Computed values

| formula | symmetry | system | functional | remark | result | lab value |
|---|---|---|---|---|---|---|
| MgIn14TcO24 | P-1 | - | DFT-r2SCAN | - | enthalpy of formation -1.88 eV atom⁻¹ | - |
| Ca2AlPCl4 | P-3m1 | site: Ca1 | r2SCAN+U ΔSCF, scaled to measurement | - | estimated energy of the first Ce³⁺ 4f–5d absorption band 2.05 eV | - |
| Ba2MnO4 | Pnma | - | DFT-r2SCAN | - | maximum local magnetic moment 2.17 Bohr magnetons; magnetisation μ_0M 0.00 T; energy gain of the FM state over the most stable alternative spin configuration -8 meV per magnetic atom | - |
| Mg2In2Sn2O9 | P-3c1 | - | DFT-r2SCAN | - | shear modulus μ 72 GPa; Young's modulus 188 GPa | - |
| Bi2SnBr2 | R-3m | - | HSE06+D3 | - | density 6.88 g/cm^3; energy above the lowest-energy combination of other phases 99 meV/atom | - |
| MoZn4In8Sn3P16 | P-4m2 | - | DFT-HSE06 | - | computed VBM–CBM gap 1.15 eV | - |
| K3Al12O4N10 | P-42m | - | DFT-r2SCAN | - | mean atomic volume 15.9 A^3/atom | - |
| CaMg2Al6O12 | P-6 | - | DFT-HSE06 | - | high-frequency dielectric constant 3.14; min. optical phonon freq. (Γ point) 92 cm⁻¹; highest phonon frequency at Γ with the non-analytical term correction 842 cm⁻¹ | - |
| Cu2Al2Te3Se | C2 | - | a search for surface states (r2SCAN) | may differ on a face or cut of like energy | computed energy range of the band gap covered by surface states 0.00 eV; computed band gap narrowing due to occupied surface states 0.00 eV; computed extent of unoccupied surface states into the band gap 0.00 eV | - |
| HgCd3Te2Se2 | Pmn21 | (010) surface | the study of adsorption in HSE06 (starting from r2SCAN+rVV10's structures) | - | hybrid-DFT (HSE06) adsorption energy for *O 2.53 eV; hybrid-DFT (HSE06) adsorption energy for *S 0.83 eV; difference in adsorption energies (O minus S) at the HSE06 level 1.70 eV | - |
| Y2GeSi | P21/m | - | DFT-r2SCAN | - | mean E_vac for a set of vacancies 1.96 eV | - |
| BaCa2O3(10-12) | P-3m1 | - | DFT-r2SCAN | - | E_surf 0.50 J m⁻² | - |
| CuCrTi2S6 | P312 | - | DFT-r2SCAN | - | net magnetic moment μ 0.00 μ_B/atom | - |
| Zn2BPN4 | I-4 | (123) surface | DFT-r2SCAN | may be polar | E_surf 2.09 J m⁻² | - |
| NaCdZn2AlSe5 | P212121 | - | DFT-r2SCAN | - | net magnetic moment μ 0.00 μ_B/atom | - |
| chalcopyrite magnesium silicon nitride | I-42d | - | DFT-r2SCAN | - | computed VBM–CBM gap 4.04 eV | MgSiN2 (wurtzite-type superstructure, orthorhombic, Pna21): band gap 5.6 eV (powder, X-ray absorption and emission spectroscopy) |
| AgInGeS4 | I-4 | Ga-on-Ge substitution | r2SCAN, against HSE06's band edges | - | defect donor level below the conduction band edge 2.23 eV; acceptor ionization energy 0.73 eV; deepest defect transition level, from the nearer of the VBM and CBM 0.73 eV; E_peak of the acceptor emission 1.85 eV; classical carrier capture barrier ΔE_b 6.42 eV | - |
| KCuS | Cmcm | - | r2SCAN+rVV10 | - | bulk modulus 23 GPa | - |
| CaCu3Pt2Ru2O12 | Pmmn | - | DFT-r2SCAN | - | density 8.10 g/cm^3; energy above the lowest-energy combination of other phases 40 meV/atom; cohesive energy per atom 4.69 eV atom⁻¹; DOS at the Fermi level 0.17 per eV per atom | - |
| strontium iodate | Pa-3 | - | DFT-r2SCAN | - | bulk modulus 15 GPa | - |
| LiGdZn2N16H32Cl8 | P2/m | - | r2SCAN+rVV10 | the magnetic order is undecided | net magnetic moment μ 0.12 μ_B/atom | - |
| Ba2MnCu2 | P-3m1 | - | r2SCAN+rVV10 | - | computed VBM–CBM gap 0.00 eV | - |
| CsTh2As3 | P63/mmc | - | r2SCAN+rVV10 | - | bulk modulus 51 GPa | - |
| Li4FeCoN2 | P-3m1 | - | DFT-r2SCAN | - | net magnetic moment μ 0.00 μ_B/atom | - |